First-principles data

Crystal & Space group & System & Method & Remark & Result & experimental value \\
\hline
K2NaLaF6 & I4/m & - & MS1 & - & computed band gap 6.94 eV & - \\
Fe4CoNi3 & P4mm & +3% biaxial strain in the (100) plane & DFT (PBEsol) & - & mean in-plane stress, positive in tension 11.59 GPa & - \\
Be3ZnTe3S & #46 & - & HSE12 & - & mean electron mass 0.31 m_e & - \\
U2N2S & #164 & - & MACE-MPA-0 (machine-learned potential) & without LO-TO splitting & top optical phonon 387 cm-1 & - \\
Mo3RuIrPt & Amm2 & -2.4% uniaxial strain along [001] & DFT-LDA & - & density of states within about 0.4 eV of the Fermi level 0.802 states/eV per atom & - \\
Hf5MoRu4 intermetallic & #123 & - & hybrid DFT (HSE06) & - & volume 17.1 Å³/atom & - \\
BaIrIn2 & Cmcm & - & DFT (r2SCAN) & doubtful & lattice constant b 11.64 Å & a = 4.433, b = 11.513, c = 8.06 Å (diffraction, on the paper's own axes) \\
rhombohedral double perovskite Ba2BiTaO6 & - & - & LAK & - & median energy of the optical transitions 7.418 eV & - \\
tetragonal MoB & - & under 6 GPa & hybrid DFT (HSE06) & - & volume 10.0 Å³/atom & MoB (I41/amd) at ambient pressure: volume = 10.23 Å³/atom (diffraction) \\
ordered PtSi0.25Ge0.75 & #6 & - & DFT (r2SCAN) & - & shortest distance from Pt to its first shell of neighbours 2.396 Å; longest distance from Pt to its first shell of neighbours 3.063 Å & - \\
Zn2HfSnO6 & R3 & - & hybrid DFT (HSE06) & - & computed band gap 4.18 eV & - \\
Ba2IrCuAl4 intermetallic & #38 & - & SOGGA & - & density of states within about 0.2 eV of the Fermi level 0.562 states/eV per atom & - \\
TiNiGa intermetallic & #189 & - & DFT (PBEsol) & - & density of states within about 0.2 eV of the Fermi level 0.652 states/eV per atom & - \\
Fr3Rb2AgSbP & #160 & - & DFT (PBEsol) & - & mean electron mass 0.14 m_e & - \\
In4NAs2Sb & #160 & uniaxial strain ε = -3% along [0001] & optB88-vdW & - & density of states within about 0.2 eV of the Fermi level 0.122 states/eV per atom & - \\
CoPd3 intermetallic & #166 & under 5 GPa & DFT (PBEsol) & - & volume 13.4 Å³/atom & - \\
MgFePd6 intermetallic & #63 & - & DFT (r2SCAN) & - & net moment 0.60 μB/atom & - \\
Fe5Ge2 & C2/m & no spin & DFT (r2SCAN) & - & computed band gap 0.00 eV & - \\
Cs2CaMn2Te4 (cesium calcium manganese telluride) & #12 & in the Cs2CaCd2Te4 lattice & DFT (r2SCAN) & - & net moment 1.11 μB/atom & - \\
Nb3In & P4/mmm & - & MACE-MPA-0 (machine-learned potential) & - & shear modulus (Hill average) 55.33 GPa; Young's modulus (Hill average) 146.0 GPa; elastic constant C11 212.8 GPa; elastic constant C12 125.1 GPa; elastic constant C13 98.30 GPa; elastic constant C33 165.3 GPa & - \\
WCuAl intermetallic & #74 & - & DFT (r2SCAN) & - & volume 13.3 Å³/atom & - \\
rhombohedral AgBiSe2 & #166 & under 3 GPa & DFT (r2SCAN) & - & median energy of the optical transitions 2.622 eV & - \\
MgTa2Pt4Zn & R-3m & on the lattice of MgHf2Pt4Zn & hybrid DFT (HSE06) & doubtful: a control may not isolate what it is meant to, or may not be quite as described & density of states within about 0.2 eV of the Fermi level 0.432 states/eV per atom & - \\
YbMnIn5 intermetallic & #123 & - & v2-sregTM & 4f moments left out & net moment 0.46 μB/atom & - \\